- W2GeSi in P-6m2, (11-20) surface, 9.4 Å film: r²SCAN E_vac − E_F 4.58 eV
- La2CrAlO6 in R-3, neutral Va_Al center, 40 atoms/cell: PBE average outward relaxation of the first-neighbor shell around the defect 0.173 Å, max. displacement of host atoms 0.189 Å
- BiSbSeTe2 in R3m, sheet, 3 layers: HSE06@PBE theoretical smallest direct gap 0.508 eV
- MnCoSi in Pnma: LDA density of electronic states g(E) within roughly 0.4 eV on either side of the Fermi level 1.016 states/eV per atom, spin polarization near E_F 1.19 %, maximum local spin moment 1.971 μB [measured: ordered moment 2.2 μB (powder, for Mn, neutron diffraction)]
- Li2CuS2 in P-4m2, with -1.5% equibiaxial strain parallel to (001) in the ordered crystal's frame: PBE density of electronic states g(E) within roughly 0.4 eV on either side of the Fermi level 0.496 states/eV per atom
- Fe5Co2Ni3 in P2/m, Pt_Fe center (site 2 of 3), with 20% platinum: RPBE density of electronic states g(E) within roughly 0.4 eV on either side of the Fermi level 0.932 states/eV per atom, spin polarization near E_F -47.47 %, cell spin magnetic moment 15.86 μB, maximum local spin moment 2.735 μB
- Al2InGa2P3As2 in Cm: HSE06@PBE theoretical smallest direct gap 1.835 eV
- In2AlAs2Sb in P3m1, neutral As-on-Sb antisite, 24-atom cell, from the pure elements: LDA (remark: doubtful: it includes the strain energy of another functional's geometry) formation energy -0.37 eV
- AlZn in Pmma: LDA density of electronic states g(E) within roughly 0.4 eV on either side of the Fermi level 0.361 states/eV per atom
- niobium arsenide in I41md, (100)-oriented surface, d_slab = 3.4 Å: PBEsol mean NN distance 2.502 Å, film thickness (nucleus to nucleus) 4.928 Å, shortest interatomic distance d_min 2.463 Å
- NaBi in P4/mmm, (101)-oriented surface, d_slab = 11.3 Å: r2SCAN+rVV10 theoretical VBM–CBM gap 0.00 eV [measured: bulk NaBi (P4/mmm): band gap 0 eV (a metal, no gap)]
- iron orthogermanate in Fd-3m: LDA net magnetization 1.14 μB per atom
- In2AlPAs2 in Cm, (010)-oriented surface, d_slab = 4.1 Å: RPBE theoretical smallest direct gap 1.928 eV
- CdSnSbBi in R3m, (11-20)-oriented surface, d_slab = 9.4 Å: PBEsol mean NN distance 2.802 Å, film thickness (nucleus to nucleus) 8.007 Å, shortest interatomic distance d_min 2.738 Å
- titanium aluminide in Amm2: PBE (remark: doubtful: the cell and its end members may not have kept one structure) mixing energy relative to Ti and Al in the P63/mmc structure -282.9 meV per atom
- Cd2ZnO3 in P-3m1: PBE+D3(BJ) density of electronic states g(E) within roughly 0.4 eV on either side of the Fermi level 0.026 states/eV per atom
- Si2CGe in P3m1, (11-20)-oriented surface, d_slab = 8.6 Å: PBE+D3(BJ) (remark: doubtful: it includes the strain energy of another functional's geometry) surface energy 0.51 J m-2
- NbSnS4, sheet: PBE E_vac − E_F 5.62 eV
- rhombohedral antimony in R-3m, neutral H_i center, 32 atoms/cell: vdW-DF density of electronic states g(E) within roughly 0.4 eV on either side of the Fermi level 0.251 states/eV per atom
- TaVN2 in P-6: PBE (remark: doubtful: it includes the strain energy of another functional's geometry) formation energy per atom -1.21 eV atom⁻¹
- Bi2Sb2Se3Te3 in Pm, two-dimensional structure, 1 layer thick: PBE+D3(BJ) mean NN distance 2.903 Å, z_max − z_min of the atomic positions 7.677 Å, a-axis lattice constant 4.175 Å, cell length b 7.195 Å
- titanium monosilicide in Cmmm, (100)-oriented surface, d_slab = 9.1 Å: vdW-DF-cx (remark: doubtful: it includes the strain energy of another functional's geometry) surface energy 2.01 J m-2
- HfSnS4 in P21, (100)-oriented surface, d_slab = 18.6 Å: r²SCAN theoretical smallest direct gap 0.838 eV
- Ga2AlSb3 in Imm2: PBEsol theoretical VBM–CBM gap 0.50 eV